We ran DFT-r2SCAN on Zn3Al24O40 (Cm) and found that its bulk modulus is 202 GPa.

We ran DFT-PBEsol on hexagonal Pm3Er (P6_3/mmc) and found that its energy of formation is 0.02 eV per atom.

We ran DFT-r2SCAN on the (310) surface of KB6 (Pm-3m) and found that its surface energy is 1.57 J/m².

When orthorhombic Cu4Au3Al (Immm) is calculated with DFT-r2SCAN, the density is 12.84 g/cm³, the energy above competing phases is 14 meV/atom, the cohesive energy is 3.82 eV/atom and the states at Fermi level is 0.24 per eV per atom.

We ran r2SCAN+U on orthorhombic Cs2VF6 (Cmcm) and found that its volume is 18.3 Å³ per atom.

We ran DFT-HSE06 on trigonal LiPmTe2 (P3m1) and found that its density is 5.13 g/cm³ and its energy above competing phases is 9 meV/atom.

When monoclinic Hg2Zn2TeSe3 (C2) is calculated with r2SCAN+rVV10, the lattice thermal conductivity along a at 300 K by the Boltzmann equation in r2SCAN is 0.85 W/(m K), the lattice thermal conductivity along b at 300 K by the Boltzmann equation in r2SCAN is 0.82 W/(m K), the lattice thermal conductivity along c at 300 K by the Boltzmann equation in r2SCAN is 0.74 W/(m K), the free path beyond which half of the heat is carried at 300 K by the Boltzmann equation in r2SCAN is 12.1 nm, the mean lattice thermal conductivity with one isotope of each element at 300 K by the Boltzmann equation in r2SCAN is 0.81 W/(m K) and the share of the heat-carrying phonons' scattering that is by four-phonon collisions at 300 K by the Boltzmann equation in r2SCAN is 29.6 %.

When orthorhombic NdGeF (Cmcm) is calculated with DFT-r2SCAN (remark: 4f moments left out), the net moment is 0.00 μB per atom.

Experimentally, AgAlSe2 (I-42d) has a band gap of 2.55 eV. We ran QSGW with the vertex on chalcopyrite AgAlSe2 and found that its band gap by QSGW with the vertex is 2.91 eV and its least direct gap by QSGW with the vertex is 2.91 eV.

We ran r2SCAN+rVV10 on tetragonal PbC4O4 (I4/mcm) and found that its net moment is 0.00 μB per atom.

When Ti2NbSn (Cmcm) is calculated with r2SCAN, for the best-conducting or the mean polarisation (remark: above a zero of ε1 at 0.88 eV that is too damped to count), the energy of the lowest plasmon for the best-conducting or the mean polarisation is 18.02 eV.

We ran DFT-r2SCAN on CaNiF6 (R-3) and found that its density is 3.46 g/cm³, its energy above competing phases is -95 meV/atom and its cohesive energy is 4.18 eV/atom.

When cubic In8SbAs7 (F-43m) is calculated with r2SCAN+rVV10, the energy of formation is -0.33 eV per atom.

When AgI2 (C2/m) is calculated with r2SCAN+rVV10, the density is 5.95 g/cm³, the cohesive energy is 2.18 eV/atom and the states at Fermi level is 0.55 per eV per atom.

When ErBe13 (Fm-3c) is calculated with DFT-r2SCAN, the energy of formation is -0.20 eV per atom.

When orthorhombic Ti3Sn7O20 (Amm2) (temperature: 300) is calculated with DFT-HSE06, the lattice thermal conductivity in its best direction at 300 K by the Boltzmann equation in HSE06 is 7.18 W/(m K), the mean lattice thermal conductivity with one isotope of each element at 300 K by the Boltzmann equation in HSE06 is 6.74 W/(m K), the share of the heat-carrying phonons' scattering that is by four-phonon collisions at 300 K by the Boltzmann equation in HSE06 is 14.5 %, the free path beyond which half of the heat is carried at 300 K by the Boltzmann equation in HSE06 is 29.7 nm, the lattice thermal conductivity along a at 300 K by the Boltzmann equation in HSE06 is 7.18 W/(m K) and the lattice thermal conductivity along b at 300 K by the Boltzmann equation in HSE06 is 6.89 W/(m K).